Simulation summary

* magnesium silicide (Mg2Si) [Fm-3m]: HSEsol volume 20.9 Å³ per atom [experimental value: volume 21.22 Å³/atom (diffraction)]
* B3 beryllium selenide: DFT (LDA) volume 16.4 Å³ per atom